{"compound": "cobalt difluoride", "space_group": "No. 60", "method": "r2SCAN+U", "largest atomic moment [μB]": 2.64, "magnetisation [T]": 0.00, "lead of parallel spins over the best other order [meV per magnetic atom]": -14, "measured": "CoF2 (P42/mnm): ordered moment = 2.57 μB (for Co, at a low temperature)"}
{"compound": "Cu2Sc2O5", "space_group": "I41/amd", "method": "r2SCAN+U", "largest atomic moment [μB]": 0.61, "magnetisation [T]": 0.00, "lead of parallel spins over the best other order [meV per magnetic atom]": -39.1}
{"compound": "BiWO4", "space_group": "No. 12", "method": "r2SCAN+U", "largest atomic moment [μB]": 0.41, "magnetisation [T]": 0.00, "size of the spin polarisation at Fermi level [%]": 0.00, "lead of parallel spins over the best other order [meV per magnetic atom]": -59}
{"compound": "iron(III) tantalate", "space_group": "No. 13", "method": "r2SCAN+U+rVV10", "largest atomic moment [μB]": 4.01, "magnetisation [T]": 0.00, "lead of parallel spins over the best other order [meV per magnetic atom]": -17, "measured": "FeTaO4 (P42/mnm): ordered moment = 2.96 μB (for Fe, 77 K)"}
{"compound": "PtIr2O6", "space_group": "No. 31", "method": "DFT-r2SCAN", "remark": "the magnetic order is undecided", "largest atomic moment [μB]": 0.19, "magnetisation [T]": 0.01, "size of the spin polarisation at Fermi level [%]": 0.00, "lead of parallel spins over the best other order [meV per magnetic atom]": -3}
{"compound": "Co6O7", "space_group": "C2/m", "method": "r2SCAN+U+rVV10", "largest atomic moment [μB]": 2.65, "magnetisation [T]": 0.00, "lead of parallel spins over the best other order [meV per magnetic atom]": -132}
{"compound": "Na2OsVO6", "space_group": "No. 12", "method": "DFT-HSE06", "largest atomic moment [μB]": 1.06, "magnetisation [T]": 0.00, "lead of parallel spins over the best other order [meV per magnetic atom]": -236}
{"compound": "Ti2V9O12", "space_group": "C2", "method": "r2SCAN+U", "remark": "the magnetic order is undecided", "largest atomic moment [μB]": 2.17, "magnetisation [T]": 0.00, "lead of parallel spins over the best other order [meV per magnetic atom]": -201}